Simulation summary

We ran hybrid DFT (HSE06) on Ru substituting for Li in Li2O (Fm-3m) (1 in 32) and found that its lattice constant a is 4.629 Å, its mean distance from the doped site to its 4 nearest neighbours is 2.211 Å and its change in volume per atom is 3.792 %.
When In3Al2N3P2 (Cm) is calculated with DFT (r2SCAN), the lattice constant a is 18.58 Å, the lattice constant b is 3.610 Å and the lattice constant c is 5.135 Å.
We ran DFT (r2SCAN) on Y4PtAu3 (Pmm2) and found that its lattice constant a is 3.763 Å, its lattice constant b is 4.617 Å and its lattice constant c is 10.77 Å.
When Cd4Hg2S3Te3 (P1) is calculated with DFT (r2SCAN), the lattice constant a is 4.414 Å, the lattice constant b is 7.214 Å and the lattice constant c is 11.62 Å.
When K2NaRhH6 (P-3m1) is calculated with DFT (r2SCAN), the lattice constant a is 5.824 Å and the lattice constant c is 5.626 Å.
We ran HSE06+D3 on an As substitutional on S (AsS) in GaSF (Pnnm) (site fraction 1/8) and found that its lattice constant a is 5.085 Å, its lattice constant b is 11.56 Å, its lattice constant c is 3.700 Å, its mean distance from the doped site to its 3 nearest neighbours is 2.400 Å and its change in volume per atom is 1.141 %.
We ran DFT (r2SCAN) on a N substitutional on O (NO) (next to 1 Cu) in Ba2CuO3 (Immm) (doped with 16.7% nitrogen) and found that its lattice constant a is 3.838 Å, its lattice constant b is 4.107 Å, its lattice constant c is 13.07 Å, its mean distance from the doped site to its nearest neighbour is 1.854 Å and its change in volume per atom is 0.902 %.
When NaO3 (Imm2) is calculated with DFT (r2SCAN), the lattice constant a is 3.067 Å, the lattice constant b is 5.430 Å, the lattice constant c is 5.917 Å, the density is 2.392 g/cm³, the mean distance to the nearest neighbour is 1.599 Å and the shortest distance between two atoms is 1.342 Å. Measurements on NaO3 (Imm2) find a = 3.507 Å (powder X-ray diffraction, on the paper's own axes).